{"formula": "SnPd3Te6", "sg": "No. 160", "xc": "MACE-MPA-0 (machine-learned potential)", "shear modulus (Hill average) [GPa]": 16.01, "Young's modulus (Hill average) [GPa]": 42.74, "Poisson's ratio (Hill average)": 0.335, "longitudinal speed of sound in a polycrystal [km/s]": 2.876, "transverse speed of sound in a polycrystal [km/s]": 1.433, "elastic Debye temperature [K]": 162.3}
{"formula": "Fe6InSi", "sg": "No. 166", "xc": "r2SCAN+rVV10", "density of states within about 0.2 eV of the Fermi level [states/eV per atom]": 0.574, "spin polarisation near the Fermi level [%]": -42.05, "largest spin moment on one atom [μB]": 2.675}
{"formula": "PbHfS3", "sg": "No. 62", "experiment": "density = 6.84 g/cm³ (orthorhombic, X-ray density), a = 8.988, b = 3.739, c = 13.924 Å (diffraction, on the paper's own axes)", "xc": "HSE", "density [g/cm³]": 7.007, "mean distance to the nearest neighbour [Å]": 2.595, "lattice constant a [Å]": 7.021, "lattice constant b [Å]": 9.686, "lattice constant c [Å]": 6.717, "shortest distance from Pb to another atom [Å]": 2.869}
{"formula": "Mg4Hg2STe5", "sg": "No. 156", "case": "pressure: 1 GPa", "xc": "rSCAN", "density of states within about 0.4 eV of the Fermi level [states/eV per atom]": 0.256}
{"formula": "Hf2MoC2N", "sg": "Imm2", "xc": "PET-MAD-S 1.6 (machine-learned potential)", "remark": "without LO-TO splitting", "highest zone-center phonon frequency [cm⁻¹]": 642}
{"formula": "Cu2MgGeS2Te2", "sg": "C2", "xc": "GGA-PBEsol", "mean electron effective mass [electron masses]": 0.09}
{"formula": "Mg2Sc2Li", "sg": "No. 139", "case": "+3% equibiaxial strain in (100)", "xc": "LAK", "remark": "doubtful: the average over energy may be far from the value at the Fermi level itself, and can even change the other way", "density of states within about 0.2 eV of the Fermi level [states/eV per atom]": 0.834}
{"formula": "Sr2IrPt3Tl4", "sg": "No. 115", "xc": "GGA-PBEsol", "calculated band gap [eV]": 0.0}
{"formula": "CsSnSb", "sg": "No. 186", "xc": "MACE-MPA-0 (machine-learned potential)", "elastic constant C44 [GPa]": 11.19, "Poisson's ratio (Hill average)": 0.265, "longitudinal speed of sound in a polycrystal [km/s]": 2.535, "transverse speed of sound in a polycrystal [km/s]": 1.433, "elastic Debye temperature [K]": 136.9}
{"formula": "HfPd2In", "sg": "No. 123", "case": "-1.5% [100] uniaxial strain", "xc": "LDA (VWN)", "density of states within about 0.2 eV of the Fermi level [states/eV per atom]": 0.514, "mean Fermi velocity [10⁵ m/s]": 4.186}
{"formula": "Cu2HgSiSTe3", "sg": "No. 8", "xc": "HSE", "formation energy [eV per atom]": -0.3}
{"formula": "Be2PbS3", "sg": "No. 164", "xc": "GGA-PBEsol", "formation energy [eV per atom]": -0.5}
{"formula": "MgCd4Zn2Te7", "sg": "No. 44", "case": "-2% [100] uniaxial strain", "xc": "GGA-PBEsol", "mean electron effective mass [electron masses]": 0.08}
{"formula": "Rb4CuAgP2", "sg": "Cm", "xc": "GGA-PBEsol", "formation energy [eV per atom]": -0.3}
{"formula": "TaZrC2", "sg": "No. 12", "xc": "LDA", "density of states within about 0.4 eV of the Fermi level [states/eV per atom]": 0.277}
{"formula": "BaIn2SnO6", "sg": "No. 148", "xc": "HSE", "remark": "doubtful", "hole mass (harmonic mean over directions) [m_e]": 2.253}